Calculated properties

formula & space group & case & functional & remark & result & experiment \\
\hline
ZnAl2SiN4 & Pm, #6 & - & r2SCANh & - & volume 10.3 A^3/atom & - \\
Ta2ZrVN4 & P4mm, #99 & - & MACE-MPA-0 (machine-learned potential) & not the ground state & ΔE_f -1.16 eV per atom & - \\
Os2N & P63/mmc, #194 & - & r²SCAN & - & ΔE_f 0.75 eV per atom & - \\
gamma-SrRh2As2 & - & +1.2% uniaxial strain parallel to [001] & PBEsol & without LO-TO splitting & highest phonon wavenumber at q = 0 (without LO–TO splitting) 252 cm⁻¹ & - \\
Ge3C & R-3m, #166 & +2.4% isotropic strain within the (0001) plane & AM05 & - & DOS within ~0.2 eV of E_F 0.068 states/eV per atom & - \\
CaMgZn2Al & I-4m2, #119 & - & PBEsol & - & ΔE_f -0.21 eV per atom & - \\
Hg2GeTe4 & I-42m, #121 & - & r²SCAN & - & ΔE_f -0.13 eV per atom & - \\
ScHAt2 & P63/mmc & - & DSH & - & calculated direct gap E_g,dir 3.375 eV & - \\
YZnPO & R-3m, #166 & - & HSE06 & - & calculated direct gap E_g,dir 2.109 eV & - \\
LaV2Si2C & P4/mmm & - & LDA & - & lowest ω_opt(Γ) (< 0 if imaginary) 162.8 cm⁻¹ & - \\
In2Te & P-3m1, #164 & - & r2SCAN+D3(BJ) & doubtful & mean carrier speed at the Fermi energy 7.498 10⁵ m/s & - \\
BaNi2P2 & I4/mmm, #139 & at p = 1.5 GPa & PBEsol & - & volume 17.3 A^3/atom & - \\
cubic magnesium peroxide & - & - & MN15-L & - & calculated direct gap E_g,dir 5.739 eV & MgO2 (Pa-3): optical gap 4.41 eV (nanostructure, UV-Vis absorption) \\
MnCo3Ga2 & P2/m & - & MACE-MPA-0 (machine-learned potential) & - & volume 12.0 A^3/atom & - \\
HfPdSi & P-6m2, #187 & - & HSE06 & - & DOS within ~0.4 eV of E_F 0.325 states/eV per atom; frequency of the highest optical mode at Γ in the computed cell 350.2 cm⁻¹ & - \\
Li3TaS3Te & R3m, #160 & - & SevenNet-0 (machine-learned potential) & - & compression modulus 12 GPa & - \\
Y2MoO6 & I-42m, #121 & lattice parameters set to Lu2MoO6 values & LDA & - & calculated direct gap E_g,dir 3.816 eV & - \\
CoPtCu & P4/nmm, #129 & - & MACE-MPA-0 (machine-learned potential) & - & elastic modulus C44 108.0 GPa; Poisson's ratio (Voigt–Reuss–Hill average) 0.306; v_L (polycrystal) 4.734 km/s; isotropic aggregate V_S 2.501 km/s; elastic Debye temperature θ_D 353.4 K & - \\
ZnBe4Se2Te3 & I-4m2, #119 & - & r²SCAN & - & lowest ω_opt(Γ) (< 0 if imaginary) 56.48 cm⁻¹ & - \\
LaLuSe3 & Pnma, #62 & - & HSE06 & - & calculated bandgap 2.75 eV & - \\
BaSrCd2Zn2 & P-3m1, #164 & lattice parameters set to BaSrAg2Zn2 values & r²SCAN & - & isotropically averaged Drude plasma energy 4.819 eV; ab-plane unscreened plasma frequency 5.424 eV; free-carrier plasma energy in the c direction 3.291 eV; direction-averaged resistivity scaling figure of merit (ρ_0λ) 13.89 10⁻¹⁶ Ω m²; product of resistivity and electron mean free path in the ab plane 10.91 10⁻¹⁶ Ω m²; ρλ figure of merit for c-axis transport 30.67 10⁻¹⁶ Ω m² & - \\
Li3CaRu2Ga6 & R3m, #160 & - & PBEsol & - & DOS within ~0.4 eV of E_F 0.425 states/eV per atom; G_VRH 49.60 GPa; VRH-averaged elastic modulus E 124.7 GPa; frequency of the highest optical mode at Γ in the computed cell 400.1 cm⁻¹; mixing enthalpy with respect to R-3m Ca2RuGa3 and R-3m Li2RuGa3 2.871 meV atom⁻¹; Poisson's ratio (Voigt–Reuss–Hill average) 0.257 & - \\
NiAuSn4 & P4/mmm & - & r²SCAN & - & volume 22.7 A^3/atom & - \\
In2SSe2 & Cm, #8 & - & PET-OMAD-S+D3(BJ) (machine-learned potential) & - & volume 25.9 A^3/atom & - \\
CaBeSi & F-43m & - & HSE12s & - & calculated direct gap E_g,dir 1.874 eV; m_h* (harmonic average over directions) 0.426 mₑ & - \\
CsCa4As3 & P4/mmm, #123 & - & MS0 & - & effective mass of electrons 0.45 mₑ & - \\
HfTi2N & Cmmm, #65 & - & PBEsol+DMFT & - & long-time d-shell moment in the paramagnet (maximum over sites) 0.063 μB; highest instantaneous on-site magnetic moment of the d electrons 1.572 μB; ratio of the quasiparticle effective mass to the band mass 1.116 & - \\
ZrNbRu & I4mm, #107 & - & HISS & - & DOS within ~0.2 eV of E_F 0.273 states/eV per atom; mean carrier speed at the Fermi energy 7.760 10⁵ m/s; G_VRH 111.0 GPa; VRH-averaged elastic modulus E 281.3 GPa; elastic modulus C11 392.3 GPa; elastic modulus C12 98.01 GPa & - \\
Ca3La3AlGa2Si3 & C2, #5 & - & PBEsol & - & volume 25.3 A^3/atom & - \\
Al3Co4Si4 & I-43m, #217 & - & PBEsol & - & volume 13.9 A^3/atom & - \\
Sc4HfTiIr6 & C2/m & -0.5% biaxial strain in the (100) plane & r²SCAN & - & DOS within ~0.4 eV of E_F 0.453 states/eV per atom; strain-induced change in total energy 0.925 meV atom⁻¹; mean in-plane stress (negative in compression) -1.690 GPa & - \\
ScGaN2 & R3m & on the lattice of ScAlN2 & PBEsol & without LO-TO splitting & highest phonon wavenumber at q = 0 (without LO–TO splitting) 719 cm⁻¹ & - \\